Simulation summary

Q: What does MS2 give for hexagonal MnCN₂ (manganese carbodiimide) [#194] (remark: not the ground state)?
A: The magnetization M is 1.25 μB per atom.

Task: estimate the r²SCAN result for Fe3CoSi4 [R3] (+1.2% biaxial strain in the (0001) plane).
Answer: magnetization M 0.41 μB per atom

Task: estimate the HSE result for triclinic CuF₆Ge [#2].
Answer: magnetization M 0.12 μB per atom

Q: What does WC give for orthorhombic Co₃Si [#63]?
A: The magnetization M is 0.70 μB per atom.

Task: estimate the rSCAN result for BiNiO3 [R3m].
Answer: magnetization M 0.20 μB per atom

Task: estimate the HSE result for trigonal Co₆NiSi₂Sn₂ [#156].
Answer: magnetization M 0.77 μB per atom

Task: estimate the r²SCAN result for tetragonal CoPt₂ [#139] (+2% (001) biaxial strain, out-of-plane dimension fixed).
Answer: magnetization M 0.91 μB per atom

Q: What does HSE give for orthorhombic BaCoO₂ [#67]?
A: The magnetization M is 0.00 μB per atom.

Task: estimate the WC result for tetragonal AlMn [#123] (remark: not the ground state).
Answer: magnetization M 0.00 μB per atom

Task: estimate the optPBE-vdW result for CrVO4-type O₄PV (uudd state).
Answer: magnetization M 0.00 μB per atom

Task: estimate the r2SCAN-L result for tetragonal AlMn₂Si [#139] (ferromagnetic).
Answer: magnetization M 1.04 μB per atom

Q: What does GGA-PBEsol give for orthorhombic B₄Mn₃ [#71] (+1% (010) biaxial strain)?
A: The magnetization M is 0.69 μB per atom.

In experiments on Co0.75Mn0.25 (alloy, Fm-3m), the saturation moment per atom is 0.5 μB (magnetisation).
Q: What does GGA-PBEsol give for hexagonal Co₃Mn [#187] (remark: doubtful)?
A: The magnetization M is 0.67 μB per atom.

Q: What does AK13 give for cubic In₃MnSr [#221]?
A: The magnetization M is 0.00 μB per atom.

Q: What does r²SCAN give for tetragonal CdNi₃ [#139] (in the Ni₃Ga lattice)?
A: The magnetization M is 0.32 μB per atom.

Experiment gives AgCu4Dy (F-43m) a saturation moment per atom of 1.47 μB (AuBe5 type, polycrystal, 4.2 K, extrapolated to infinite field, Faraday magnetization).
Task: estimate the OFR2 result for cubic AgCu₄Dy [#216].
Answer: magnetization M 0.79 μB per atom

In the lab, Ni3Al (Pm-3m) shows a net moment of 0.0563 μB/atom (at a low temperature).
Task: estimate the LDA result for gamma′-trinickel aluminide.
Answer: magnetization M 0.12 μB per atom

Task: estimate the GGA-PBEsol result for monoclinic CoNi₈Pt₂ [#12] (+0.5% (010) biaxial strain).
Answer: magnetization M 0.69 μB per atom

Task: estimate the r²SCAN result for tetragonal CoFe₄NiPd₂ [#139] (+2.4% (001) biaxial strain, out-of-plane dimension fixed).
Answer: magnetization M 1.95 μB per atom

Q: What does r²SCAN give for Fe2As2N3Br3 [P1]?
A: The magnetization M is 0.00 μB per atom.

Task: estimate the HSE result for rhombohedral NiO (nickel oxide) [#166] (+1.5% axial strain in the [11̄00] direction).
Answer: magnetization M 0.00 μB per atom

In experiments on unstrained PSeU (I4/mmm), the saturation moment per atom is 0.3433 μB (5 K, spontaneous moment from easy-axis magnetisation).
Task: estimate the r²SCAN result for tetragonal PSeU [#129] (+0.8% axial strain in the [001] direction).
Answer: magnetization M 0.83 μB per atom

Task: estimate the PBEsol+U+SOC result for β-triuranium octoxide.
Answer: magnetization M 0.12 μB per atom

Task: estimate the PBE+U result for AgFeTi3O8 [Cm].
Answer: magnetization M 0.00 μB per atom

When BiFeO3 (perovskite) is measured, the saturation moment per atom is 0.01 μB (in a saturating field, 5 K, weak ferromagnetism of canted antiferromagnet, epitaxial film, SQUID magnetometry).
Q: What does B3PW91 give for tetragonal bismuth ferrite (uniaxial ε_[110] = +2.4%, ε⊥ = 0)?
A: The magnetization M is 0.00 μB per atom.

Task: estimate the OFR2 result for Li2SrCrO4 [I-42m].
Answer: magnetization M 0.25 μB per atom

Task: estimate the GGA-PBEsol result for orthorhombic Fe₂Ir₇MnNi₂ [#35].
Answer: magnetization M 0.57 μB per atom

Q: What does LDA+SOC give for orthorhombic IrSiU [#62]?
A: The magnetization M is 0.17 μB per atom.

Q: What does GGA-PBEsol give for rutile VO2 [P42/mnm] (+2.4% uniaxial strain along [110], other dimensions held)?
A: The magnetization M is 0.33 μB per atom.

Task: estimate the r²SCAN result for tetragonal Ge₂NiRuSm [#119] (at 4.5 gigapascals) (remark: doubtful: the cells may be in different spin or electronic states, so their differences needn't come from the stated change).
Answer: magnetization M 1.15 μB per atom

Task: estimate the HSE result for trigonal FeO₆PbTe [#163].
Answer: magnetization M 0.22 μB per atom

Task: estimate the OFR2 result for orthorhombic CuO₂Sr.
Answer: magnetization M 0.17 μB per atom